Calculated properties

formula	symmetry	system	theory	remark	result	experiment
chalcopyrite CuGaSe2	I-42d	+2.25% biaxial strain in the (110) plane	r2SCAN meta-GGA	without LO-TO splitting	maximum zone-center phonon frequency (no LO-TO splitting) 236 1/cm	unstrained CuGaSe2 (I-42d): highest zone-centre phonon = 257 cm⁻¹ (polarised infrared reflectivity)
LiLu2RuO6	P21/c	on the lattice of LiLa2RuO6	HISS	-	magnetization M 0.3 Bohr magnetons per atom	-
SrMnCoP2	I-4m2	-	r2SCAN meta-GGA	-	bulk modulus B0 97 GPa	-
trigonal La3Tl2Zn	P-3m1	-	PET-OMat-S (machine-learned potential)	-	formation energy from the elements -0.4 eV atom⁻¹	-
AgCu5	P4/mmm	-	PET-MAD-S 1.6 (machine-learned potential)	without LO-TO splitting	maximum zone-center phonon frequency (no LO-TO splitting) 236 1/cm	-
orthorhombic ordered Ta2.5Nb1.5Pt	Amm2	-	BEEF-vdW	-	mean atomic volume 18 Å3/atom	-
monoclinic Sr5MgO6	C2/m	-	DFT (PBEsol)	doubtful	electron band mass 0.53 m0	-
orthorhombic SnGe8Pb3	Pmm2	at 1.5 GPa	HSE06 hybrid DFT	-	D(E) averaged from about 0.4 eV below to about 0.4 eV above EF 0.114 states/eV per atom	-
rhombohedral BaMgAg2	R-3m	-	MACE-MPA-0 (machine-learned potential)	-	formation energy from the elements -0.3 eV atom⁻¹	-
chalcopyrite copper gallium telluride	I-42d	+0.75% uniaxial strain along [001]	HSE06 hybrid DFT	-	min. optical phonon freq. at Γ (imag. as negative) 57.90 1/cm	-
monoclinic scandium aluminate	P2_1/m	+1.5% biaxial strain in the (100) plane	rigid-ion Morse (force field)	-	mean atomic volume 12 Å3/atom	unstrained ScAlO3 (Pnma): volume = 9.30 Å³/atom (293 K, diffraction)
Na2AsInTe4	P2/m	-	DFT (PBEsol)	-	bulk modulus B0 34 GPa	-